Benchmark for 6H-SiC (P63mc)

Lattice thermal conductivity at 300 K: calculated: PET-OMat-S (machine-learned potential) 315.2 W/(m K); r²SCAN 356.5 W/(m K); PET-OMAD-S (machine-learned potential) 356.3 W/(m K); Boltzmann equation in r2SCAN 369.8 W/(m K); PBEsol 358.5 W/(m K); PET-OMAD-S+D3(BJ) (machine-learned potential) 414.9 W/(m K) | measured: 4.9 W/(cm K), or 490 W/(m K) (thermal conductivity, 6H, 298 K)
Density: calculated: PBE 3.172 g/cm³; PBE+D3(BJ) 3.239 g/cm³; HSE06+D3 3.31 g/cm³; PBEsol 3.216 g/cm³; r2SCAN+rVV10 3.23 g/cm³; r²SCAN 3.22 g/cm³; rVV10 3.14 g/cm³; HSE06 3.24 g/cm³; rev-vdW-DF2 3.187 g/cm³; optB86b-vdW 3.18 g/cm³ | measured: 3.22 g/cm³ (6H, ceramic, hot pressed, 92% 6H with minor other polytypes, minimal porosity); 3.21 g/cm³ (6H, calculated from cell, X-ray)
Formation energy: calculated: LDA -0.282 eV/atom; PBEsol -0.273 eV/atom; RPBE -0.273 eV/atom; HSE06 -0.276 eV/atom; optB86b-vdW -0.265 eV/atom; r2SCAN+rVV10 -0.324 eV/atom; SevenNet-l3i5 (machine-learned potential) -0.268 eV/atom; HSE06+D3 -0.353 eV/atom; PBE+D3 -0.299 eV/atom; PET-OMat-S (machine-learned potential) -0.263 eV/atom; r²SCAN -0.3 eV/atom; PET-OMat-S+D3(BJ) (machine-learned potential) -0.311 eV/atom; PBE -0.272 eV/atom; rVV10 -0.265 eV/atom | measured: -65.2 kJ/mol, or -0.338 eV/atom (formation enthalpy, 6H, 298 K); -74.5 kJ/mol, or -0.386 eV per atom (formation enthalpy, 6-layer polytype, at 298 K, by electromotive force measurements)